Q: What does DFT (PBEsol) give for Ag2SeSrTe (space group No. 156)?
A: The lowest optical-branch frequency at the BZ center (negative for an imaginary mode) is 38.42 cm^-1.

Q: What does r²SCAN+rVV10 give for the tantalum molybdenum sulfide TaMoS4 (space group No. 51)?
A: The N(E) within ~0.4 eV of E_F is 0.433 states/eV per atom.

Q: What does DFT (PBEsol) give for C4MoSi3 (space group No. 8)?
A: The bulk modulus K is 216 GPa.

Q: What does DFT (r2SCAN) give for A15 GaNb3?
A: The volume per atom is 17.2 Å3/atom.
Experiment gives it a volume of 17.21 Å³/atom (diffraction).

Task: estimate the DFT (r2SCAN) result for Ti at the vanadium position (Ti(V)) in zirconium vanadium nitride Zr3VN4 (space group No. 166) (1 in 4).
Answer: N(E) within ~0.4 eV of E_F 0.360 states/eV per atom and spin polarisation in the vicinity of the Fermi level 13.77 %

Task: estimate the hybrid DFT (HSE06) result for intermetallic AgCu2 (space group No. 164).
Answer: calculated band-gap energy 0.00 eV

Q: What does hybrid DFT (HSE06) give for the (001) surface of TiVSi4 (space group C2/m) (7.1 Å film)?
A: The N(E) within ~0.2 eV of E_F is 0.248 states/eV per atom.

Task: estimate the hybrid DFT (HSE06) result for AsCdGeP (space group No. 9).
Answer: calculated E_g^dir 1.022 eV

Q: What does DFT (LDA) give for the (001) surface of SnO2 (space group Fd-3m) (11.2 Å film)?
A: The surface formation energy is 1.09 J m⁻².

Q: What does DFT (r2SCAN) give for intermetallic BaCaAu2 (space group No. 123)?
A: The lattice parameter along the a axis is 3.805 Å, the unit cell dimension c is 7.550 Å, the D_calc is 8.679 g/cm³, the mean nearest-neighbour distance is 3.205 Å and the closest atom–atom distance is 3.113 Å.

Q: What does PET-OMat-S (machine-learned potential) give for the hafnium titanium nitride HfTi4N5 (space group No. 71) (remark: without LO-TO splitting)?
A: The highest-frequency Γ mode without LO–TO splitting is 584 cm^-1.

Task: estimate the DFT (r2SCAN) result for a sheet of HfSTe.
Answer: harmonic average of the effective mass of holes over crystal directions 0.150 mₑ

Task: estimate the hybrid DFT (HSE06) result for intermetallic Au3Zn7Cu (space group No. 8).
Answer: calculated band-gap energy 0.00 eV

Q: What does HSE12 give for the (110) face of C3GeSi4 (space group No. 26) (8.6 Å film)?
A: The valence band maximum below the vacuum level is 5.73 eV.

Q: What does DFT (r2SCAN) give for the zinc bismuth oxide ZnBi2O4 (space group No. 12)?
A: The electron band mass is 0.52 mₑ.

Q: What does hybrid DFT (HSE06) give for a neutral N vacancy (site 4 of 6) in In3Ga5N8 (space group Cm) (32-atom cell, from the pure elements) (remark: doubtful: it includes the strain energy of another functional's geometry)?
A: The formation enthalpy is 2.79 eV.

Q: What does hybrid DFT (HSE06) give for a neutral missing Mg atom (v(Mg)) in magnesium zirconium carbide MgZr3C2 (space group No. 194) (36-atom cell, from the pure elements) (remark: doubtful: it includes the strain energy of another functional's geometry)?
A: The formation enthalpy is 1.83 eV.

Q: What does optB88-vdW give for a neutral Sn vacancy in Mg4AlSn (space group P4/mmm) (24-atom cell, from the pure elements) (remark: doubtful: it includes the strain energy of another functional's geometry)?
A: The formation enthalpy is 1.83 eV.

Q: What does DFT (r2SCAN) give for the (110) face of intermetallic TiMnPtAl (space group No. 216) (8.5 Å film)?
A: The surface formation energy is 1.65 J m⁻².

Task: estimate the HISS result for the silver fluoride AgF3 (space group No. 204).
Answer: N(E) within ~0.4 eV of E_F 0.191 states/eV per atom

Task: estimate the r²SCAN-L result for Pb at the vanadium position (Pb(V)) in intermetallic NbVW2 (space group No. 216) (1 in 8).
Answer: N(E) within ~0.4 eV of E_F 0.803 states/eV per atom

Q: What does DFT (PBEsol) give for a neutral Nb-on-Rh antisite defect (Nb(Rh)) in intermetallic ScNbRuRh (space group No. 216) (32-atom cell, from the pure elements)?
A: The formation enthalpy is 0.77 eV.

Q: What does DFT (PBEsol) give for intermetallic CoNi8 (space group No. 139)?
A: The N(E) within ~0.4 eV of E_F is 1.372 states/eV per atom, the spin polarisation in the vicinity of the Fermi level is -67.87 % and the highest spin moment of any atom is 1.794 Bohr magnetons.

Task: estimate the optPBE-vdW result for CsFeO8S2 (space group No. 147) (remark: not the ground state).
Answer: highest spin moment of any atom 4.043 Bohr magnetons